Simulation summary

PBE0@PBE run on TaO2F (tantalum dioxide fluoride) [P4/mmm, #123] finished: computed band gap = 4.12 eV [experiment: TaO2F (perovskite-type with empty A site, Pm-3m): band gap 4.1 eV (powder, diffuse reflectance)]
SCAN run on Pd4InBi intermetallic [P-6m2, #187] finished: computed band gap = 0.00 eV
HSE06 run on Lu2GaAlO6 [R3] finished: computed band gap = 6.01 eV
PBEsol run on Bi3SbSe3Te3, 2D sheet finished: computed band gap = 0.46 eV
HSE06@PBE run on LiCl (lithium chloride) [Fm-3m, #225], at 3 gigapascals finished: computed band gap = 8.19 eV [experiment: LiCl (rock salt, Fm-3m) at ambient pressure: band gap 9.4 eV (mostly low-temperature values)]
HSE06 run on In2PAs [P-4m2, #115], applied [001]–[100] shear of +2.25% (remark: doubtful: the step to a band edge, which was taken from another method's bands, may not hold here) finished: computed band gap = 0.62 eV
PBEsol+D3(BJ) run on Ge7C [Amm2] finished: computed band gap = 0.00 eV
PBEsol run on magnesium scandium lutetium oxide (MgScLuO4) [I4mm, #107] finished: computed band gap = 2.66 eV
HSE03 run on SiGe [P-3m1, #164] finished: computed band gap = 0.87 eV [experiment: Si0.5Ge0.5 (alloy, amorphous): optical gap 1.45 eV (film, hydrogenated a-Si,Ge:H, about 50 at.% Ge, glow discharge, Tauc plot)]
HSE06 run on aluminum indium gallium oxide (Al2InGaO6) [P-6m2, #187], cell parameters taken from Sc2InGaO6 finished: computed band gap = 2.61 eV
PBEsol run on LaAlGe (lanthanum aluminum germanide) [I41md, #109], -0.75% strain applied along the [110] axis finished: computed band gap = 0.00 eV [experiment: unstrained LaAlGe (body-centred tetragonal, LaPtSi type, I41md): band gap 0 eV (metallic, no gap)]
PBE run on LaYTa2O8 [P2], +0.8% biaxial strain in the (001) plane finished: computed band gap = 3.96 eV
GW (G0W0@PBE) run on Al3P2As [Imm2, #44], (001) plane strained biaxially by +2.4%, remaining dimensions unchanged finished: computed band gap = 2.13 eV
PBE0@PBE run on gallium aluminum arsenide (Ga2AlAs3) [P3m1, #156] finished: computed band gap = 2.20 eV
PBE+D3(BJ) run on Sc3Al2B3N8 [Pmm2] finished: computed band gap = 0.00 eV
HSE06 run on MgSnN2 (magnesium tin nitride) [P3m1, #156], at 10 gigapascals finished: computed band gap = 1.06 eV [experiment: MgSnN2 (alloy, Fm-3m) at ambient pressure: band gap 2.3 eV]
r2SCAN run on Ga2In2PSb3 [R3m, #160] finished: computed band gap = 0.00 eV
HSE06 run on B2NP [P3m1, #156] finished: computed band gap = 1.32 eV
HSE06@PBE run on AlTaO4 (aluminum orthotantalate) [Cmmm, #65] finished: computed band gap = 3.74 eV
r2SCAN run on SnGeO4 [I-4m2, #119], uniaxial ε_[001] = +2.4%, ε⊥ = 0 finished: computed band gap = 1.73 eV
HSE06@PBE run on hafnium tin oxide (HfSn3O8) [Pmmm, #47] finished: computed band gap = 3.39 eV
r2SCAN+rVV10 run on AlB5P6 [Amm2, #38], at 6 gigapascals finished: computed band gap = 0.00 eV
HSE06@PBE run on GeS2, sheet, -1.5% uniaxial strain in its plane, at right angles to a shortest lattice vector finished: computed band gap = 2.54 eV
GFN1-xTB (tight binding) run on Ti3SeS2 [Cm, #8], +0.8% strain applied along the [100] axis finished: computed band gap = 0.00 eV